crystal, space group, case, measured, functional, remark, low-frequency dielectric constant
strontium hafnium tin oxide Sr₂HfSnO₆, P4/mbm, -, -, PBE, -, 27
GeSiC2, P-6m2, +1% uniaxial strain along [0001], -, PBE+D3(BJ), -, 15
zinc oxide ZnO, -, sheared by +3.6% between the [0001] and [112̄0] axes, unstrained ZnO (P63mc): static permittivity = 8.84, PBE, doubtful, 11
Zn3S2Se, P3m1, +1.2% biaxial strain in the (0001) plane, -, PBEsol, -, 10
cadmium gallium aluminum selenide CdGaAlSe₄, I4̄, -, -, PBEsol, -, 10
SnSi₃C₄, P4̄3m, "ε_[111] = -3.6%, uniaxial", -, PBEsol, -, 12
hafnium oxide HfO₂, I4₁/amd, at the lattice parameters of TiO₂, unstrained HfO2 (phase not stated): static permittivity = 25 (298 K), PBE, -, 13
Ga2AlPAs2, P3m1, -0.75% biaxial strain in the (11-20) plane, -, PBEsol, doubtful, 13
LiCa₃MgB₃N₆, R3̄m, -, -, r2SCAN, -, 15
cubic zinc blende AlN, -, at the lattice parameters of GaN, "AlN (F-43m): static permittivity = 8.07 (film, from the ellipsometric dielectric function)", PBEsol, -, 9
wurtzite AlAs, -, (0001)-plane biaxial strain: +1.5%, "unstrained AlAs (zincblende, F-43m): static permittivity = 10.1 (300 K)", PBEsol, -, 12
sodium magnesium antimonide NaMgSb, P4/nmm, (001)-plane biaxial strain: -2.4%, -, PBE, doubtful, 17
cesium copper sulfide CsCu₃S₂, P3̄m1, "ε_[11̄00] = -1.5%, uniaxial", -, PBE, -, 7
LiGaAsCl, I2₁2₁2₁, at a pressure of 1.5 GPa, -, PBE, doubtful, 15
vacancy-ordered double perovskite Cs₂SnCl₆, Fm3̄m, -, -, PBE, -, 7
cesium oxide Cs₂O, R3̄m, "ε_[11̄00] = +1.5%, uniaxial", -, PBE, doubtful, 12
magnesium zinc oxide Mg₅ZnO₆, P3̄m1, -, -, LDA, -, 11
GeSiO₄, Cmmm, (001)-plane biaxial strain: +0.8%, -, PBEsol, -, 13
TiGe₃O₈, Cmmm, at the lattice parameters of TiSi₃O₈, -, PBEsol, -, 18
beryllium oxide BeO, F4̄3m, -, "BeO (wurtzite, P63mc): static permittivity = 6.5 (293 K, at 1 MHz)", PBEsol, -, 7
SiSe₂, I4̄2d, at the lattice parameters of SiS₂, -, PBEsol, doubtful, 11
rhombohedral Al₄C₃, -, (0001)-plane biaxial strain: +3%, -, PBEsol, -, 20
CaZnSi₂O₆ clinopyroxene, -, -, -, PBEsol, -, 10
yttrium gallium aluminum nitride YGaAl₂N₄, P4̄2m, -, -, PBEsol, -, 11